Simulation summary

| formula | symmetry | case | experimental value | functional | remark | conduction-band effective mass [m_0] |
|---|---|---|---|---|---|---|
| AlGaP$_2$O$_8$ | No. 5 | superlattice, 1/1 stacking | - | DFT-r2SCAN | - | 0.55 |
| Cs2PdC2 | P-3m1 | - | - | DFT-PBE | doubtful | 0.55 |
| Mo$_2$S$_2$TeSe | No. 160 | superlattice, 1/1 stacking | - | DFT (LDA) | - | 0.53 |
| CsAuO | Cmcm | - | - | DFT-PBE | - | 1.01 |
| BaPbHfSnO$_6$ | No. 99 | superlattice, 1/1 stacking | - | SCAN | - | 0.42 |
| Ba$_2$ZrPbO$_6$ | No. 123 | superlattice, 1/1 stacking | - | DFT-PBE | doubtful: the gap is so narrow that the bands may be inverted | 0.18 |
| KTlTeCl$_6$ | No. 216 | superlattice, 1/1 stacking | - | DFT-r2SCAN | - | 0.55 |
| A-type Sc$_2$O$_3$ | - | - | - | DFT-PBEsol | - | 0.92 |
| WS$_2$ | No. 194 | - | - | GFN1-xTB (tight binding) | doubtful | 0.87 |
| WSeS | P-3m1 | 2 + 2 superlattice | - | DFT-r2SCAN | - | 0.49 |
| ordered In$_{0.5}$Al$_{0.5}$P | No. 115 | - | - | DFT-PBE | - | 0.16 |
| YBiO$_2$Cl$_2$ | No. 99 | superlattice, 1/1 stacking | - | WC | - | 0.28 |
| SnPbSTe | Pm | 1 + 1 superlattice | - | DFT-r2SCAN | - | 0.32 |
| InAl$_3$As$_2$P$_2$ | No. 38 | superlattice, 3/3 stacking | - | DFT-PBEsol | doubtful | 0.33 |
| CsAgO | No. 63 | - | - | DFT-r2SCAN | doubtful | 0.98 |
| ordered In$_{0.5}$Al$_{0.5}$Sb | No. 160 | - | - | DFT-PBEsol | - | 0.03 |
| InZnSiN3 | Cc | - | - | DFT-PBEsol | - | 0.23 |
| In2MgZnSi2N6 | P1 | 1 + 1 superlattice | - | DFT-r2SCAN | - | 0.27 |
| InGa$_2$N$_3$ | No. 44 | - | - | r2SCAN+rVV10 | - | 0.10 |
| CdZnSSe | No. 156 | - | - | DFT-r2SCAN | - | 0.14 |
| K$_2$PtS$_2$ | No. 71 | - | - | DFT-PBE | - | 0.61 |
| A-type Y2O3 | P-3m1 | - | - | DFT-PBE | - | 0.77 |
| B2 CsBr | - | - | - | r2SCAN+SOC | - | 0.32 |
| CuAu-ordered Ga$_{0.5}$In$_{0.5}$P | - | - | Ga0.5In0.5P (alloy, F-43m): electron mass 0.092 m_e (film, optically detected cyclotron resonance) | DFT-PBEsol | - | 0.06 |